Simulation summary

Within DFT (PBEsol), Zr3GeO8 [I-42m] is found to have a theoretical band gap of 3.98 eV.
SnSiO4 [C2] (-1.2% biaxial strain in the (010) plane) was studied in HSE06@PBE, where its theoretical band gap equals 4.20 eV.
Within HSE06@PBE, alpha-SeBr (at 6 GPa) is found to have a theoretical band gap of 0.92 eV.
Within PBE0@PBE, ordered Ga₀.₅Al₀.₅N [No. 156] (ordering with P3m1 symmetry, 50% of pairs unlike) is found to have a theoretical band gap of 4.66 eV.
Li₅AgO₂S [No. 123] was studied in optB88-vdW, where its theoretical band gap equals 2.43 eV.
hexagonal Li₃Sb [No. 194] (at 1.5 GPa) was studied in HSE06@PBE, where its theoretical band gap equals 0.86 eV. Experiment gives Li3Sb (α, Na3As type, P63/mmc) at ambient pressure a band gap of 1.0 eV (thermal gap, approximate).
BaSrZr₂O₆ [No. 44] (biaxial ε_∥ = -1%, (010) plane) was studied in HSE06@PBE, where its theoretical band gap equals 5.50 eV.
Within revPBE, MgZn₅S₃Se₃ [No. 156] is found to have a theoretical band gap of 1.80 eV.
NaLiSc₂Te₄ [No. 123] was studied in rev-vdW-DF2, where its theoretical band gap equals 0.00 eV.
Within WC, NbWCN [No. 156] is found to have a theoretical band gap of 0.00 eV.
MgGeNP [No. 156] (-1% uniaxial strain parallel to [11-20]) was studied in LAK, where its theoretical band gap equals 1.90 eV.
Within PBE+D2, ordered In₀.₅Ga₀.₅Se [No. 160] (in the InGaS₂ lattice) is found to have a theoretical band gap of 0.77 eV.
Within GW (G0W0@PBE), SrPbZrTiO6 [P4mm] is found to have a theoretical band gap of 3.45 eV.
Within DFT (PBE), ordered Zr₀.₂₅Ti₀.₇₅Si [No. 6] (biaxial ε_∥ = -1%, (001) plane) is found to have a theoretical band gap of 0.00 eV.
BaTiO₃ [No. 38] was studied in r2SCAN0, where its theoretical band gap equals 4.70 eV. Experiment gives BaTiO3 (P4mm) a band gap of 3.2 eV.
Within GLLB-SC, RuFe3C4 [R3] (-1.5% biaxial strain in the (11-20) plane) (remark: doubtful: the k-points may have missed a band edge, or a crossing of bands) is found to have a theoretical band gap of 0.48 eV.
TiWN₂ [No. 166] (at 3 GPa) was studied in DFT-LDA, where its theoretical band gap equals 0.00 eV.
Ge2NbSbTe5 [P3m1] was studied in HSEsol, where its theoretical band gap equals 0.00 eV.
PbTi₂HfS₆ [No. 123] was studied in DFT (r2SCAN), where its theoretical band gap equals 0.00 eV.
Zr₃SiO₈ [No. 38] was studied in DFT-LDA, where its theoretical band gap equals 3.41 eV.
SiZrO₄ [No. 166] was studied in DFT (PBEsol), where its theoretical band gap equals 1.49 eV. As measured, SiZrO4 (body-centred tetragonal, I41/amd) has a band gap of 6.5 eV (approximate).
Within HSE06@PBE, GeSi3O8 [Cmmm] (-0.8% biaxial strain in the (001) plane) is found to have a theoretical band gap of 6.04 eV.
CuAu-I ordered Ga₀.₅In₀.₅As was studied in DFT (r2SCAN), where its theoretical band gap equals 0.29 eV. As measured, Ga0.5In0.5As (alloy, F-43m) has a band gap of 0.72 eV (polycrystal, 300 K, direct, n = 5e16 to 2.5e18 cm-3, photoconductivity).
4H-SiC [P63mc] (-2.4% biaxial strain in the (0001) plane, other dimensions held) was studied in PBEsol+D3(BJ), where its theoretical band gap equals 1.92 eV. Experimentally, unstrained SiC (4H, P63mc) has a band gap of 3.2 eV (indirect).
A sheet of MnTe (on the lattice of CuTe) was studied in HSE03, where its theoretical band gap equals 0.00 eV.
TiNb₂S₄Se₂ [No. 164] was studied in HSEsol, where its theoretical band gap equals 0.00 eV.
orthorhombic PbO was studied in r2SCAN+rVV10, where its theoretical band gap equals 2.27 eV. Experimentally, it has a band gap of 2.7 eV (β-PbO massicot, orthorhombic).
alpha-AlF3 [R-3c] (at 6 GPa) was studied in PBE0@PBE, where its theoretical band gap equals 11.42 eV. Experiment gives AlF3 (R-3c) at ambient pressure a band gap of 11.0 eV (approximate value).
wurtzite AlN was studied in GLLB-SC, where its theoretical band gap equals 6.25 eV. As measured, it has a band gap of 6.02 eV.
Within GW (G0W0@PBE), KSrHfBiO₆ [No. 216] is found to have a theoretical band gap of 3.15 eV.
Within SCAN, HBr [No. 107] is found to have a theoretical band gap of 4.73 eV.
Al₄Te₂SeS [No. 156] was studied in HSEsol, where its theoretical band gap equals 1.47 eV.